KBe2B2O4(BO3) (Pmn21): theory against experiment

Volume. In the lab it is 11.23 Å³/atom (293 K, diffraction). Calculations give 11.21 Å³/atom with r2SCAN.